EuPb (P4/mmm): theory against experiment

Volume. Calculations give 31.75 Å³/atom with PBE, 30.43 Å³/atom with r2SCAN+rVV10 and 31.24 Å³/atom with r²SCAN. In the lab it is 31.31 Å³/atom (diffraction).